First-principles data

We ran BEEF-vdW on Zr₈W [I4/mmm] (remark: doubtful: it includes the strain energy of another functional's geometry) and found that its enthalpy of formation is 0.10 eV/atom. We ran SevenNet-0 (machine-learned potential) on Mg₄ZrAg₅ [P4/mmm] (under biaxial strain of -1% in the (110) plane) and found that its volume per atom is 18.8 Å3/atom. When AgCu₃In₃ [I4mm] is calculated with PBEsol, the volume per atom is 17.0 Å3/atom. We ran HISS on CH4P2O [P-421m] (at 3 GPa) (remark: doubtful) and found that its electron band mass is 0.95 m₀. When Ni3S2 [Cmcm] is calculated with PBEsol, the volume per atom is 11.7 Å3/atom. In the lab, Ni3S2 (R32) shows a volume of 13.60 Å³/atom (diffraction). When ZrTi2Pd5 [P4/mmm] is calculated with r²SCAN, the volume per atom is 16.1 Å3/atom. We ran RPA@PBEsol on FeAu [P4/mmm] (remark: doubtful: it includes the strain energy of another functional's geometry) and found that its enthalpy of formation is 0.05 eV/atom. When FeAg₂CuO₄ [P2/m] is calculated with PBEsol, the shortest O–neighbor distance in the first coordination shell is 1.869 angstrom and the longest O–X distance (X = first-shell neighbor) is 2.143 angstrom. We ran r²SCAN on WCo₃Si₄ [R3] and found that its density is 8.303 g/cc, its average distance from each atom to its closest neighbor is 2.310 angstrom, its length of lattice vector a is 6.398 angstrom, its lattice parameter c is 8.004 angstrom and its mean W-site bond distance (CN = 13) is 2.635 angstrom. When LiRu3C [Pm-3m] is calculated with LDA (remark: doubtful: it includes the strain energy of another functional's geometry), the enthalpy of formation is 0.32 eV/atom. We ran HSE06 on ZrHfSnS₆ [P3m1] (in the ZrHfSnSe₆ lattice) and found that its calculated minimum direct band gap is 2.595 eV. We ran LDA+SOC on CaAu₄In₂ [I4/mmm] (under biaxial strain of -3% in the (100) plane) and found that its electronic DOS in a window of about ±0.2 eV centered on the Fermi energy is 0.311 states/eV per atom.